CsK3In6 in I4mm by PET-OMat-S (machine-learned potential) → volume 39.6 Å^3/atom
BaHSeBr in #36 by GGA-PBEsol → volume 29.2 Å^3/atom
IrSn3Pb in Aem2 by PET-MAD-S 1.6 (machine-learned potential) → volume 24.2 Å^3/atom
Ag3CuNi4Co4Al4 in #71 by GGA-PBEsol → volume 12.2 Å^3/atom
SnSiS2Te2 in P21 by PET-OMat-S+D3(BJ) (machine-learned potential) → volume 30.2 Å^3/atom
HgAg2GeS3Te in #8 by PET-OMAD-S (machine-learned potential) → volume 24.1 Å^3/atom
Cu2BaP2 in #139 by r²SCAN → volume 19.3 Å^3/atom
ZrHfAsP in #164 by r²SCAN → volume 19.1 Å^3/atom
Co6Ti7 in #166 by MACE-MPA-0 (machine-learned potential) → volume 13.5 Å^3/atom
Cs2Rh2Se3S in Cm by HSE → volume 24.5 Å^3/atom
MgTaVO6 in Cm by GGA-PBEsol → volume 11.6 Å^3/atom
ordered Ba0.8Sr0.2Zn in #123 by r²SCAN → volume 32.9 Å^3/atom
BaSiGe in #38 by r²SCAN → volume 27.2 Å^3/atom
AlAu2 in #36 by r²SCAN → volume 16.8 Å^3/atom
ZrTiTa2Ge2 in Cmcm by r²SCAN → volume 17.9 Å^3/atom
Al2Co3Mo in #123 by EAM (force field) (remark: doubtful: it relaxed to a cell whose proportions differ from the given one's by over 8%) → volume 13.8 Å^3/atom
Cs2Cu2Cd2SeS3 in Cm by vdW-DF2 → volume 31.0 Å^3/atom
WTe2 in #62 by r²SCAN+D3(BJ) → volume 26.1 Å^3/atom
Ni2CoMo3Si3 in #44 by GGA-PBEsol → volume 14.1 Å^3/atom
CrRu in Pm-3m by r²SCAN → volume 13.4 Å^3/atom
Zr2Ni2InSb in I-42d by PET-OMat-S (machine-learned potential) → volume 19.3 Å^3/atom
Mo6W5V in #71 by PET-OMAD-S (machine-learned potential) → volume 15.3 Å^3/atom
LaNaCs2Br5Cl in #107 by GGA-PBEsol → volume 36.9 Å^3/atom
ZnMgSiGeP4 in #82 by PET-OMat-S (machine-learned potential) → volume 20.9 Å^3/atom
Ba2As in #139 by r²SCAN → volume 38.0 Å^3/atom [lab value: volume = 38.07 Å³/atom (diffraction)]
RuSmGe in #129 by PET-OMat-S (machine-learned potential) → volume 20.9 Å^3/atom [lab value: RuSmGe (Pnma): volume = 19.11 Å³/atom (diffraction)]
EuIr2Si2 in I4/mmm by SevenNet-l3i5 (machine-learned potential) → volume 17.5 Å^3/atom [lab value: volume = 16.78 Å³/atom (diffraction)]
Eu2PBr in #166 by PET-OMat-S (machine-learned potential) → volume 29.4 Å^3/atom [lab value: volume = 30.39 Å³/atom (diffraction)]
SbS2 in C2/m by HSE06+D3 → volume 24.3 Å^3/atom
Ac2Li6AsP3 in #8 by GGA-PBEsol → volume 18.8 Å^3/atom
IrAlO4 in Cmmm by r²SCAN+rVV10 → volume 9.8 Å^3/atom
Ni8Co4Mn in #12 by MEAM (force field) → volume 11.1 Å^3/atom